Simulation summary

tetragonal PdPtSi2 (P4mm), uniaxial [100] strain of -0.5% by PET-OMat-S (machine-learned potential) → average volume per atom 14.7 Å3/atom
monoclinic Ga4GeSe3 (P2/c) by GGA-PBEsol → average volume per atom 19.6 Å3/atom
tetragonal FeCuGa2 (P4/mmm), uniaxial [001] strain of -2.4% by DFT-LDA (remark: doubtful: it relaxed to a cell whose proportions differ from the given one's by over 8%) → average volume per atom 11.9 Å3/atom
tetragonal La2Pt2Pd2P3 (I-4m2) by GGA-PBEsol → average volume per atom 18.4 Å3/atom
LuOs2Ge2 (I4/mmm) by DFT-LDA → average volume per atom 16.7 Å3/atom
hexagonal TiSe2 (P6_3mc), -1% (0001) biaxial strain by r2SCAN+D3(BJ) → average volume per atom 21.9 Å3/atom; vs experimental value: unstrained TiSe2 (P-3m1): volume = 21.80 Å³/atom (diffraction)
tetragonal PdCu4 (P4_2/m), -1.2% (001) biaxial strain by r²SCAN → average volume per atom 12.2 Å3/atom; vs experimental value: unstrained PdCu4 (P42/m): volume = 12.44 Å³/atom (diffraction)
orthorhombic TaNbRu2Co2 (Imm2) by r²SCAN → average volume per atom 13.9 Å3/atom
tetragonal LiY2Cu2 (P4/mbm) by HSE → average volume per atom 21.9 Å3/atom
Tl3GaAlSb5 (Imm2) by r²SCAN → average volume per atom 33.9 Å3/atom
cubic TiCoCuZn (F-43m) by PET-OMat-S (machine-learned potential) → average volume per atom 12.9 Å3/atom
tetragonal Pd3Ge (I4/mcm), at 9 GPa by GGA-PBEsol → average volume per atom 13.9 Å3/atom
Rh6Pt (C2/m) by GGA-PBEsol → average volume per atom 13.7 Å3/atom
trigonal CrInO4 (P-3m1) by GGA-PBEsol → average volume per atom 16.1 Å3/atom
monoclinic Sr2SiCN4 (C2/m), -2.4% (001) biaxial strain by GGA-PBEsol → average volume per atom 17.8 Å3/atom
NiAs-type PtSn (P63/mmc) by BEEF-vdW → average volume per atom 21.4 Å3/atom; vs experimental value: volume = 19.78 Å³/atom (diffraction)
cubic Cr (Im-3m) by r2SCAN-L → average volume per atom 11.3 Å3/atom; vs experimental value: volume = 11.99 Å³/atom (diffraction)
rhombohedral Pb2SiC (R3m) by HSE → average volume per atom 21.6 Å3/atom
tetragonal FePt4Ni4 (I4/mmm), uniaxial [100] strain of -2.4% by MACE-MPA-0 (machine-learned potential) → average volume per atom 13.2 Å3/atom
orthorhombic Pb2CSn (Ama2), +1% (001) biaxial strain by r²SCAN → average volume per atom 26.7 Å3/atom
tetragonal Ru2N (I4_1/amd) by GGA-PBEsol → average volume per atom 11.1 Å3/atom
tetragonal Pt4FeZn3 (I4/mmm) by GGA-PBEsol → average volume per atom 13.9 Å3/atom
orthorhombic Pb3SnS2Se2 (Pmm2), uniaxial [100] strain of +1% by r²SCAN → average volume per atom 27.8 Å3/atom
YbMn2Ge2 (I4/mmm), -1.6% biaxial strain in the (001) plane by PET-OMat-S (machine-learned potential) (remark: not the ground state) → average volume per atom 16.0 Å3/atom; vs experimental value: unstrained YbMn2Ge2 (I4/mmm): volume = 17.89 Å³/atom (diffraction)
RhPb2 (Fm-3m) by GGA-PBEsol → average volume per atom 23.7 Å3/atom; vs experimental value: RhPb2 (I4/mcm): volume = 21.64 Å³/atom (diffraction)
tetragonal O (P4_12_12) by DFT-LDA → average volume per atom 15.4 Å3/atom
rhombohedral Pb3Hg2Te5 (R-3m) by r²SCAN → average volume per atom 32.2 Å3/atom
orthorhombic MgZn2HgSe4 (Aem2) by GGA-PBEsol → average volume per atom 24.8 Å3/atom
Cu2Nb2O7 (C2/m) by MACE-MPA-0 (machine-learned potential) → average volume per atom 14.0 Å3/atom
δ′-Ti2N (I41/amd) by r²SCAN → average volume per atom 12.6 Å3/atom; vs experimental value: volume = 12.58 Å³/atom (diffraction)
tetragonal MgCu2WN4 (I-42m) by r²SCAN → average volume per atom 12.0 Å3/atom
rhombohedral Cd2Zn3Ga3 (R32) by GGA-PBEsol → average volume per atom 17.5 Å3/atom